Simulation summary

Task: estimate the PET-OMat-S (machine-learned potential) result for Pb$_{5}$Si$_{4}$C$_{3}$ [Pm, #6].
Answer: compression modulus 38 GPa

Task: estimate the DFT (LDA) result for CaLaIr$_{4}$As$_{4}$ [P4/mmm, #123] (+4.5% biaxial strain in the (001) plane) (remark: doubtful).
Answer: density of states within about 0.2 eV of the Fermi energy 0.813 states/eV per atom

Task: estimate the evGW0@r²SCAN result for Cs$_{2}$AuBi [Cmcm, #63].
Answer: computed smallest direct gap 1.626 eV

Task: estimate the DFT (r2SCAN) result for Ga$_{2}$S$_{3}$ (gallium sesquisulfide) [Cm, #8] (+1.6% uniaxial strain along [001]) (remark: doubtful).
Answer: a-axis lattice constant 16.00 Å

Task: estimate the DFT (LDA) result for MgPbZnSe$_{3}$ [P6$_{3}$mc, #186] (at 6 GPa).
Answer: mean atomic volume 25.0 Å^3/atom

Q: What does HLE17 give for alpha-quartz GeO2 [P3121]?
A: The m$_{e}$* is 0.52 m₀.

Task: estimate the DFT (PBEsol) result for CeCoGeH [P4/nmm] (-2.4% biaxial strain in the (110) plane).
Answer: mean atomic volume 13.7 Å^3/atom
Experimentally, unstrained CeCoGeH (P4/nmm) has a volume of 15.78 Å³/atom (diffraction).

Q: What does PBEsol+DMFT give for CoNi4Al5 [P3m1] (at 8 GPa)?
A: The maximum dynamically screened moment of a d shell in the paramagnetic state is 0.475 μB, the maximum short-time (τ = 0) d-shell moment is 1.480 μB and the quasiparticle mass renormalisation is 1.513.